Calculated properties

Crystal & Space group & Case & experimental value & Method & Remark & Result \\
\hline
tetragonal tin lead germanide (SnPbGe2) & P-4m2 & - & - & GGA-PBEsol & - & cell volume per atom 30.0 Å^3/atom \\
Sc2YAl2N5 & R-3m & - & - & GGA-PBEsol & - & harmonic average of the effective mass of holes over crystal directions 0.445 m₀; G_VRH 134.3 GPa; Young's modulus (Voigt–Reuss–Hill average) 333.0 GPa; elastic stiffness constant C11 406.6 GPa; elastic stiffness constant C12 130.1 GPa \\
rhombohedral tin indium nitride (Sn2InN) & R-3m & - & - & HSE06 & - & DOS within ~0.2 eV of EF 0.302 states/eV per atom; mean Fermi velocity ⟨vF⟩ 11.09 10⁵ m/s \\
monoclinic magnesium tungsten oxide (MgWO4) & C2/c & - & MgWO4 (P2/c): formation enthalpy -345.2 kcal/mol (298 K) & r²SCAN & doubtful: it includes the strain energy of another functional's geometry & formation enthalpy -2.59 eV atom⁻¹ \\
monoclinic Cd4SeO3 & Cm & - & - & HSE06 & - & calculated band-gap energy 0.57 eV \\
tetragonal terbium iron boride (TbFe2B2) & I4/mmm & - & - & PBEsol+SOC & - & calculated band-gap energy 0.00 eV \\
tetragonal ordered InP0.5Sb0.5 & I-42d & - & - & MN15 & - & calculated band-gap energy 1.53 eV \\
triclinic barium lanthanum ruthenium oxide (Ba2LaRuO6) & P-1 & biaxially strained by -0.5% in the (100) plane & - & GGA-PBEsol & not the ground state & magnetization M 0.30 μB/atom \\
orthorhombic In2Ga3P2As3 & Imm2 & biaxially strained by -1% in the (001) plane & - & GGA-PBEsol & - & lowest Γ-point phonon frequency excluding acoustic modes (imaginary reported as negative) 47.16 1/cm \\
hexagonal BN & P-6m2 & [1-100] axis strained uniaxially by -1.5% & BN (hexagonal (layered), P63/mmc): smallest direct gap 6.42 eV (film, 300 K, photocurrent excitation spectroscopy) & TASK & - & calculated min. direct gap 6.119 eV \\
rhombohedral cadmium indium aluminum sulfide (Cd3InAlS6) & R3m & - & - & PET-OMat-S+D3(BJ) (machine-learned potential) & without LO-TO splitting & top zone-centre optical mode 381 1/cm \\
trigonal cesium mercury indium fluoride (CsHgInF6) & P312 & - & - & r²SCAN & - & electron effective mass 0.75 m₀ \\
rhombohedral thallium tin chloride (TlSnCl3) & R-3 & - & - & LDA & - & calculated band-gap energy 2.95 eV \\
monoclinic tantalum selenide (Ta2Se3) & P21/m & - & - & GGA-PBEsol & - & lowest Γ-point phonon frequency excluding acoustic modes (imaginary reported as negative) 79.36 1/cm \\
tetragonal ScRhIr2 intermetallic & P4/mmm & - & - & HSE06 & - & formation enthalpy -0.73 eV atom⁻¹ \\
cubic lanthanum yttrium oxide (La3YO) & Pm-3m & P = 2 GPa & - & r²SCAN & - & unit-cell edge length a 5.132 Å; mass density 6.408 g cm⁻³; average nearest-neighbor distance ⟨dNN⟩ 2.779 Å; shortest O–neighbor distance in the first coordination shell 2.566 Å; distance from O to its farthest first-shell neighbor 2.566 Å; volume change -3.480 % \\
orthorhombic lanthanum scandium selenide (LaScSe3) & Pnma & - & - & GGA-PBEsol & - & harmonic average of the effective mass of holes over crystal directions 0.323 m₀; G_VRH 31.33 GPa; Young's modulus (Voigt–Reuss–Hill average) 81.06 GPa; isotropic Poisson ratio (VRH) 0.294; longitudinal sound speed in the polycrystalline material 4.367 km/s \\
tetragonal SnTiO3 & P4mm & - & - & GGA-PBEsol & - & G_VRH 38.14 GPa; Young's modulus (Voigt–Reuss–Hill average) 97.99 GPa; elastic stiffness constant C11 198.1 GPa; elastic stiffness constant C12 89.28 GPa; elastic stiffness constant C13 60.43 GPa; elastic stiffness constant C33 55.23 GPa \\
monoclinic cobalt aluminum silicide (CoAlSi) & P21/m & - & - & SevenNet-0 (machine-learned potential) & - & cell volume per atom 13.6 Å^3/atom \\
rhombohedral BaSrPBr & R3m & - & - & GGA-PBEsol & without LO-TO splitting & top zone-centre optical mode 238 1/cm \\
tetragonal CdGeN2 & I-42d & biaxially strained by -0.8% in the (001) plane & - & GGA-PBEsol & - & ΔE vs. the undeformed cell 0.934 meV/atom; mean in-plane stress σ∥ (positive = tensile) -1.373 GPa \\
trigonal Y3AuAg2 intermetallic & P-3m1 & - & - & HSE06 & - & cell volume per atom 23.8 Å^3/atom \\
orthorhombic tantalum hafnium molybdenum phosphide (TaHfMo2P4) & Amm2 & lattice fixed to that of TaNbMo2P4 & - & HSE06 & - & calculated band-gap energy 0.00 eV \\
tetragonal CaYPt2 intermetallic & P4/mmm & [001] axis strained uniaxially by -0.75% & - & PET-OMat-S (machine-learned potential) & - & cell volume per atom 21.6 Å^3/atom \\
tetragonal vanadium sulfide (V3S2) & I4/mmm & P = 6 GPa & - & HSE12s & - & calculated band-gap energy 0.00 eV \\
Ga5Al3TeSe7 & P3m1 & -2.25% biaxial strain in the (0001) plane & - & r2SCAN+D3(BJ) & - & ΔE vs. the undeformed cell 10.15 meV/atom; mean in-plane stress σ∥ (positive = tensile) -2.957 GPa \\
tetragonal CsKNaLuF6 & I-4 & - & - & GGA-PBEsol & - & electron effective mass 0.50 m₀ \\
MgLaCu2 & Fm-3m & +1.2% biaxial strain in the (111) plane & - & PET-OMAD-S (machine-learned potential) & - & ΔE vs. the undeformed cell 0.098 meV/atom; mean in-plane stress σ∥ (positive = tensile) 0.374 GPa \\
rhombohedral ordered Cd0.5Zn0.5Se & R3m & - & Cd0.5Zn0.5Se (alloy, F-43m): band gap 2.1 eV (experimental value quoted from Adachi's 2009 compilation) & DD-RSH-CAM & - & calculated band-gap energy 1.95 eV \\
YLaAl4 & F-43m & on the lattice of YScAl4 & - & GGA-PBEsol & - & lowest Γ-point phonon frequency excluding acoustic modes (imaginary reported as negative) 147.8 1/cm \\
tetragonal ordered InP0.8As0.2 & I-4m2 & - & - & GGA-PBEsol & - & polycrystalline transverse sound velocity 2.506 km/s; Debye temperature from elastic constants 281.1 K \\
La6N2Se3S & C2 & - & - & PET-OMat-S (machine-learned potential) & - & G_VRH 41.87 GPa; Young's modulus (Voigt–Reuss–Hill average) 106.5 GPa; isotropic Poisson ratio (VRH) 0.272; longitudinal sound speed in the polycrystalline material 4.579 km/s; polycrystalline transverse sound velocity 2.562 km/s; Debye temperature from elastic constants 292.2 K \\